Computed values

Formula  Symmetry  System  Functional  Remark  Calculated least direct gap [eV]  observed
BaTm2ZnO5  Pnma  -  B3LYP  4f levels left out  5.11  -
rock-salt FeO  -  r2SCAN+U relaxed structure  G0W0@HSE06  -  2.82  -
Fe2B2O5  P-1  -  HSEsol  -  3.38  band gap = 3.6 eV (absorption edge from diffuse reflectance)
ZrGeTe4  Cmc21  -  r2SCAN+D3  -  0.57  -
monoclinic GaTe  C2/m  -  HSE06, corrected for spin-orbit coupling  -  1.92  band gap = 1.65 eV (micro-photoluminescence)
NaBa2Cu3S5  C2/m  with r2SCAN cell and atomic positions  DD-r2SCANH with spin-orbit coupling  -  2.29  -
PbVO3Cl  Pnma  using the r2SCAN-rVV10 relaxed structure  B3LYP  -  3.62  band gap = 2.25 eV (powder, diffuse reflectance)
braunite Mn7SiO12  -  -  B3LYP  -  2.10  -
Rb3Sb2Br9  P-3m1  -  BLYP  -  2.14  optical gap = 2.48 eV (at an unstated temperature)
PdSe  P42/mbc  -  LDA  -  0.28  -
jalpaite (Ag3CuS2)  -  with r2SCAN cell and atomic positions  HLE17  -  0.71  band gap = 1.05 eV (jalpaite, 298 K, direct)
lorandite (TlAsS2)  -  using the r2SCAN-rVV10 relaxed structure  mTASK  -  2.76  band gap = 1.8 eV (lorandite)